Computed values

| crystal | space group | system | theory | remark | result | observed |
|---|---|---|---|---|---|---|
| Al6PN5 | P31m, #157 | - | PBEsol | - | cell volume per atom 11.7 Å^3/atom | - |
| SnHf2GeO8 | Cm, #8 | - | mBJ | doubtful | harmonic mean of the directional hole effective masses 8.717 m_e | - |
| GaSc3YN5 | R3m, #160 | - | PBE | - | elastic tensor component C13 86.82 GPa; elastic tensor component C33 386.5 GPa; elastic tensor component C44 93.63 GPa; ν_VRH 0.270; longitudinal sound velocity v_l (polycrystalline) 7.929 km/s; polycrystalline transverse sound velocity 4.451 km/s | - |
| orthorhombic tridymite (SiO2) | C2221, #20 | - | HSE06@PBE | - | computed band-gap energy 7.34 eV | SiO2 (phase not stated): band gap 9.0 eV (300 K) |
| ZnSr2TeO6 | C2/m, #12 | - | PBEsol | - | E_form -2.11 eV atom⁻¹ | - |
| Ga2Al3P5 | I-4m2 | at 1.5 GPa | HSE06 | - | computed band-gap energy 2.26 eV | - |
| InGaO3 | R-3 | -2.4% uniaxial strain along [1-100] | revPBE | - | CBM effective mass 0.18 m_e | - |
| TiZrS4 | P-3m1, #164 | +2.4% (0001) biaxial strain, out-of-plane dimension fixed | PBE+D3(BJ) | - | strain energy per atom 11.01 meV/atom; direction-averaged in-plane stress σ_ip (positive for tension) 3.689 GPa | - |
| layered hexagonal AlN | - | +1.5% (10-10) biaxial strain, out-of-plane dimension fixed | r²SCAN | without LO-TO splitting | ω_max(Γ) 680 cm-1 | AlN (F-43m): highest zone-centre phonon 646 cm⁻¹ (film, infrared spectroscopic ellipsometry) |
| Mg2ZnO3 | P-3m1 | +3% biaxial strain in the (0001) plane | PET-OMat-S (machine-learned potential) | - | strain energy per atom 18.17 meV/atom; direction-averaged in-plane stress σ_ip (positive for tension) 9.487 GPa | - |
| Pb2HfTiO6 | Imm2 | - | r²SCAN | - | computed band-gap energy 2.70 eV | - |
| Ge3Si | C2/m, #12 | -1% (001) biaxial strain | GFN1-xTB (tight binding) | - | cell volume per atom 23.4 Å^3/atom | - |
| CdSr3F8 | Pm-3m, #221 | - | revPBE+D3(BJ) | - | cell volume per atom 16.0 Å^3/atom | - |
| AlGaInScN4 | P1, #1 | ordered, space group P1, 56% unlike pairs | PBEsol | doubtful: it includes the strain energy of another functional's geometry | relative energy E_rel (reference: Pm ordering) -0.855 meV/atom | - |
| ZnSiN2 | P3m1, #156 | ε_[1-100] = -1.6%, uniaxial | PET-OMAD-S (machine-learned potential) | - | strain energy per atom 2.265 meV/atom; σ (uniaxial, tension positive) -4.105 GPa | - |
| rocksalt GeC | - | - | GFN1-xTB (tight binding) | - | density of states within about 0.2 eV of the Fermi energy 0.468 states/eV per atom; average Fermi velocity 5.406 10⁵ m/s; ΔE relative to P63/mmc 812.9 meV/atom | - |
| Sn2Cd2S3Te | P3m1, #156 | - | PET-OMat-S (machine-learned potential) | - | arithmetic mean of the Voigt and Reuss shear moduli 5.02 GPa; aggregate Young's modulus Y (VRH) 14.32 GPa; elastic tensor component C11 45.12 GPa; elastic tensor component C12 42.28 GPa; elastic tensor component C13 20.10 GPa; elastic tensor component C33 44.17 GPa | - |
| RhCo2 | P-3m1 | - | PBEsol | - | lattice parameter along the a axis 2.569 Å; c 12.22 Å; mass density 10.50 g/cm³; mean nearest-neighbour distance 2.464 Å; minimum distance from Co to its nearest neighbors 2.417 Å; maximum first-shell Co–neighbour separation r_max 2.569 Å | - |
| Be2RbBO3F2 | R32, #155 | -3.6% (0001) biaxial strain | PBEsol | - | harmonic mean of the directional hole effective masses 1.643 m_e; strain energy per atom 27.74 meV/atom; direction-averaged in-plane stress σ_ip (positive for tension) -9.880 GPa | - |
| MnCsF5 | Pmc21, #26 | - | r²SCAN | - | maximum site-projected spin moment 2.800 μB | - |
| TaS2 | - | sheet | PBEsol | - | E_form -1.11 eV atom⁻¹ | - |
| CoNi2Cu | R3m | -1.2% uniaxial strain along [11-20] | EAM (force field) | - | cell volume per atom 11.1 Å^3/atom | - |
| MgGeSi2O7 | C2 | - | PBE | - | mean distance d_avg of the 6 nearest atoms from the Ge site 1.924 Å | - |
| Sn3Ni3Ti2Hf | Imm2, #44 | ε_[001] = +1.6%, uniaxial | SevenNet-0+D3(BJ) (machine-learned potential) | - | cell volume per atom 17.6 Å^3/atom | - |